Calculated properties

At the PBE+U level, tetragonal CrIr₂O₆ [P4₂/mnm] shows a largest on-site spin moment of 2.860 μ_B.
At the PBE+U level, monoclinic VCoMg₂O₆ [P2₁/m] shows a largest on-site spin moment of 0.000 μ_B.
At the DFT (PBEsol) level, trigonal CuCoBa₂O₆ [P3̄m1] (-4.5% uniaxial deformation along [0001], cell otherwise fixed) (remark: doubtful) shows a largest on-site spin moment of 0.574 μ_B, a total energy per atom referenced to zero strain of 19.86 meV per atom and a σ (uniaxial, tension positive) of -12.73 GPa.
At the DFT (r2SCAN) level, tetragonal NiNaKF₄ [I4mm] shows a largest on-site spin moment of 1.772 μ_B.
According to DFT (PBE), RbFeTe2 [C2/c] (+0.75% biaxial strain in the (100) plane) has a largest on-site spin moment of 2.945 μ_B, a total energy per atom referenced to zero strain of 0.253 meV per atom and a direction-averaged in-plane stress σip (positive for tension) of 0.166 GPa.
According to DFT (PBE), trigonal NiAs₂O₆ [P3̄1m] (ε_biax = +1% in the (0001) plane) has a largest on-site spin moment of 1.654 μ_B, a total energy per atom referenced to zero strain of 2.541 meV per atom and a direction-averaged in-plane stress σip (positive for tension) of 4.297 GPa. When unstrained NiAs2O6 (P-31m) is measured, the ordered moment is 2.11 μB (for Ni).
At the DFT (r2SCAN) level, pyrophanite (TiMnO₃) (remark: not the ground state) shows a largest on-site spin moment of 4.456 μ_B. Experiment gives it an ordered moment of 4.55 μB (powder, for Mn, 4.2 K, neutron diffraction).
According to DFT (r2SCAN), triclinic WCo₂FeO₆ [P1] has a largest on-site spin moment of 3.960 μ_B.
According to hybrid DFT (HSE06), tetragonal AlFe₂Mn [I4/mmm] (ε_biax = -1% in the (100) plane) has a largest on-site spin moment of 3.140 μ_B.
According to DFT (r2SCAN), orthorhombic Fe₂Mg₄O₇ [Cmce] has a largest on-site spin moment of 3.950 μ_B.
At the DFT (PBE) level, orthorhombic Ga₃Ni₂Ca [Cmcm] shows a largest on-site spin moment of 0.000 μ_B.
According to PBE+U, EuCo4C [P6/mmm] has a largest on-site spin moment of 6.720 μ_B.